DFT results

Crystal	Space group	Theory	Result	experiment
rocksalt CeN	-	r2SCAN	volume 16.4 Å³ per atom	volume 15.73 Å³/atom (diffraction)
YbB6	Pm-3m	vdW-DF2	formation energy -0.43 eV per atom	-
defect stannite HgIn$_{2}$Te$_{4}$	-	BEEF-vdW	isotropic shear modulus 11.8 GPa; isotropic Young's modulus 30.0 GPa; isotropic Poisson's ratio 0.268; elastic constant C11 32.7 GPa; elastic constant C12 20.9 GPa; elastic constant C13 14.8 GPa	C11 43.1 GPa (defect stannite, single crystal, 77 K or room temperature, ultrasonic pulse superposition), C12 25.4 GPa (defect stannite, single crystal, 77 K, ultrasonic), C13 21.8 GPa (defect stannite, single crystal, 77 K or room temperature, ultrasonic pulse superposition)
EuCd2P2	P-3m1	rVV10	spin moment of Eu 6.74 μB	-